Simulation summary

[MS1] NbIrSi (Pnma): volume = 14.7 Å³/atom; vs experiment: volume = 14.76 Å³/atom (diffraction)
[PET-OMat-S (machine-learned potential)] Li₂PbSnS₂Se₂ (P2), P2 ordering, 44% unlike pairs (remark: doubtful): volume = 24.6 Å³/atom
[PET-OMat-S (machine-learned potential)] HfRh₅Ni₂ (I4/mmm): volume = 14.0 Å³/atom
[GFN1-xTB (tight binding)] NbWMoS₆ (P3m1) (remark: doubtful: it relaxed to a cell whose proportions differ from the given one's by over 8%): volume = 16.8 Å³/atom
[PBEsol] SnGeSe₂ (C2/m): volume = 23.7 Å³/atom
[EAM (force field)] MoAg (Pm3̄m): volume = 16.4 Å³/atom
[r²SCAN] Cu3AsS4 (P-43m), -2% biaxial strain in the (111) plane: volume = 17.7 Å³/atom; vs experiment: unstrained Cu3AsS4 (Pmn21): volume = 18.37 Å³/atom (diffraction)
[r²SCAN] W₃InO₉ (P6mm): volume = 14.0 Å³/atom
[PBEsol] tetragonal TlInTe₂, -2% (100) biaxial strain: volume = 30.7 Å³/atom; vs experiment: unstrained TlInTe2 (I4/mcm): volume = 32.38 Å³/atom (diffraction)
[PET-MAD-S 1.6 (machine-learned potential)] ZnN6 (C2), at 6 GPa: volume = 11.2 Å³/atom
[SOGGA] MoMn₃Se₄ (P4̄3m) (remark: doubtful): volume = 20.4 Å³/atom
[r²SCAN] weberite-type Ag₂Te₂O₇, +1.5% (001) biaxial strain: volume = 13.0 Å³/atom
[PET-OMat-S (machine-learned potential)] Hg2SeTe (Cm): volume = 33.9 Å³/atom
[PBEsol] NiCr2SnO6 (R3), -0.75% biaxial strain in the (11-20) plane: volume = 10.1 Å³/atom
[PBEsol] TaRuSi (Pnma): volume = 14.5 Å³/atom
[PBEsol] ZrGe (P6₃/mmc), starting model isostructural with NiAs: volume = 20.8 Å³/atom
[PBEsol] NaSbO₃ (Cmcm): volume = 11.6 Å³/atom; vs experiment: NaSbO3 (R-3): volume = 12.92 Å³/atom (diffraction)
[PET-MAD-S 1.6 (machine-learned potential)] Cs₂PbCl₂At₂ (I4/mmm): volume = 45.7 Å³/atom
[LDA+U] CrF₆ (R3̄): volume = 10.9 Å³/atom
[PBEsol] FeNiAg₂ (P4mm): volume = 13.8 Å³/atom
[BEEF-vdW] MgAl₂Se₄ (P4̄2m), P222 ordering: volume = 26.1 Å³/atom
[r²SCAN] SrMg₅Bi₄ (P3̄m1): volume = 29.9 Å³/atom
[PET-OMat-S (machine-learned potential)] Co₅PtAl₆ (Cmmm): volume = 12.2 Å³/atom
[r²SCAN] Nb₄Zn (Fmmm): volume = 17.3 Å³/atom